Calculated properties

With r2SCAN+D3(BJ), we obtain for monoclinic Br2ClSi (space group C2/m, #12) (pressurized to 2 GPa) (remark: without LO-TO splitting) a highest optical phonon frequency at Γ of 603 1/cm.
Calculations on rhombohedral B6Nb2W (space group R-3m, #166) (lattice parameters set to Mo2WB6 values) with HISS (remark: without LO-TO splitting) yield a highest optical phonon frequency at Γ of 905 1/cm.
With HSE06, we obtain for hexagonal IrNaTe2 (space group P63/mmc, #194) (+1.5% equibiaxial strain in (0001), other strain components zero) (remark: without LO-TO splitting) a highest optical phonon frequency at Γ of 182 1/cm.
Calculations on tetragonal HfNi (space group P4/nmm, #129) with SOGGA (remark: without LO-TO splitting) yield a highest optical phonon frequency at Γ of 184 1/cm.
Calculations on trigonal C4MoSiW2 (space group P3m1, #156) with HSE06 (remark: without LO-TO splitting) yield a highest optical phonon frequency at Γ of 810 1/cm.
Calculations on monoclinic LiNaSe4SiZn (space group Pc, #7) with r2SCAN (remark: without LO-TO splitting) yield a highest optical phonon frequency at Γ of 433 1/cm.
With PBE0, we obtain for trigonal Cd3Se2Te (space group P3m1, #156) (+3% (0001) biaxial strain) (remark: without LO-TO splitting) a highest optical phonon frequency at Γ of 190 1/cm.
Calculations on orthorhombic AlZn2 (space group Cmmm, #65) with r2SCAN (remark: without LO-TO splitting) yield a highest optical phonon frequency at Γ of 267 1/cm.
With r2SCAN+D3(BJ), we obtain for monoclinic ordered GaSe0.75S0.25 (space group Cm, #8) (remark: without LO-TO splitting) a highest optical phonon frequency at Γ of 329 1/cm. In experiments on GaSe0.75S0.25 (alloy, P-6m2), the highest zone-centre phonon is 324.9 cm⁻¹ (300 K, Raman scattering).
Calculations on cubic AuCu4Zr (space group F-43m, #216) with PET-OMat-S (machine-learned potential) (remark: without LO-TO splitting) yield a highest optical phonon frequency at Γ of 322 1/cm.
Calculations on SnPtO4 (space group P2/m) with AM05 (remark: without LO-TO splitting) yield a highest optical phonon frequency at Γ of 728 1/cm.
Calculations on rhombohedral Hg4Mg3Se2Te5 (space group R3m, #160) with r2SCAN (remark: without LO-TO splitting) yield a highest optical phonon frequency at Γ of 292 1/cm.
With MACE-MPA-0 (machine-learned potential), we obtain for hexagonal Mn3Ge (space group P63/mmc) (-2.25% uniaxial strain along [0001]) (remark: without LO-TO splitting) a highest optical phonon frequency at Γ of 228 1/cm.
With PET-OMat-S (machine-learned potential), we obtain for rhombohedral GaIn3P3Sb (space group R3m, #160) (+1.5% [1-100] uniaxial strain) (remark: without LO-TO splitting) a highest optical phonon frequency at Γ of 331 1/cm.
Calculations on tetragonal C5Si4Zr (space group I-4, #82) with PET-OMAD-S (machine-learned potential) (remark: without LO-TO splitting) yield a highest optical phonon frequency at Γ of 776 1/cm.
Calculations on CaLaSi2 (space group Amm2) with PET-OMat-S (machine-learned potential) (remark: without LO-TO splitting) yield a highest optical phonon frequency at Γ of 337 1/cm.
Calculations on trigonal Cu3KSe2 (space group P-3m1, #164) with PET-OMAD-S (machine-learned potential) (remark: without LO-TO splitting) yield a highest optical phonon frequency at Γ of 341 1/cm.
With r2SCAN, we obtain for CaWO4 (space group I41/a) (-1.5% uniaxial strain along [001]) (remark: without LO-TO splitting) a highest optical phonon frequency at Γ of 926 1/cm. When unstrained CaWO4 (I41/a) is measured, the highest zone-centre phonon is 911 cm⁻¹ (room-temperature Raman scattering).
Calculations on InGaAl4N6 (space group Cm) with PET-OMat-S (machine-learned potential) (remark: without LO-TO splitting) yield a highest optical phonon frequency at Γ of 754 1/cm.
Calculations on hexagonal BiIn2Ni3 (space group P-6m2, #187) with HISS (remark: without LO-TO splitting) yield a highest optical phonon frequency at Γ of 244 1/cm.
With HSE06, we obtain for HfSn2 (space group Cmcm) (remark: without LO-TO splitting) a highest optical phonon frequency at Γ of 182 1/cm.
Calculations on orthorhombic ordered NbAs0.125P0.875 (space group Cmm2, #35) with PBEsol (remark: without LO-TO splitting) yield a highest optical phonon frequency at Γ of 407 1/cm.
With PBEsol+U, we obtain for trigonal Be2PbTe4Zn (space group P3m1, #156) (remark: without LO-TO splitting) a highest optical phonon frequency at Γ of 435 1/cm.
Calculations on tetragonal Bi4GeHg2Si (space group I-4, #82) with r2SCAN (remark: without LO-TO splitting) yield a highest optical phonon frequency at Γ of 277 1/cm.